{"formula": "Cd₃Tl₂Cl₈", "sg": "C2/m", "xc": "r²SCAN+rVV10", "heat of formation [eV atom⁻¹]": -1.35}
{"formula": "wurtzite InSb", "xc": "r²SCAN+rVV10", "heat of formation [eV atom⁻¹]": -0.19, "experimental value": "InSb (F-43m): formation enthalpy = -30.5 kJ/mol"}
{"formula": "SnAuNb₄C₂", "sg": "P6̄m2", "xc": "DFT (r2SCAN)", "heat of formation [eV atom⁻¹]": -0.48}
{"formula": "Mn₂CaSrO₆", "sg": "I4̄2m", "xc": "r²SCAN+U", "heat of formation [eV atom⁻¹]": -2.51}
{"formula": "L12 FeNi3", "sg": "Pm-3m", "xc": "DFT (r2SCAN)", "heat of formation [eV atom⁻¹]": -0.13}
{"formula": "RuFe₂Ta₃", "sg": "P4/mmm", "xc": "DFT (r2SCAN)", "heat of formation [eV atom⁻¹]": -0.19}
{"formula": "Ca₇SeCl₁₂", "sg": "R3̄", "xc": "r²SCAN+rVV10", "heat of formation [eV atom⁻¹]": -2.72}
{"formula": "Bi₂CdMgCs₂", "sg": "P4̄m2", "xc": "r²SCAN+rVV10", "heat of formation [eV atom⁻¹]": -0.55}
{"formula": "PdVTi₂", "sg": "P4₂/mmc", "xc": "DFT (r2SCAN)", "heat of formation [eV atom⁻¹]": -0.29}
{"formula": "Hf₂ScCe₃P₆", "sg": "C2/m", "xc": "DFT (r2SCAN)", "heat of formation [eV atom⁻¹]": -1.63}
{"formula": "AlZnLa₃", "sg": "Cmcm", "xc": "DFT (r2SCAN)", "heat of formation [eV atom⁻¹]": -0.29}
{"formula": "Pt₇Y₃Si₄", "sg": "C2/m", "xc": "DFT (r2SCAN)", "heat of formation [eV atom⁻¹]": -1.18}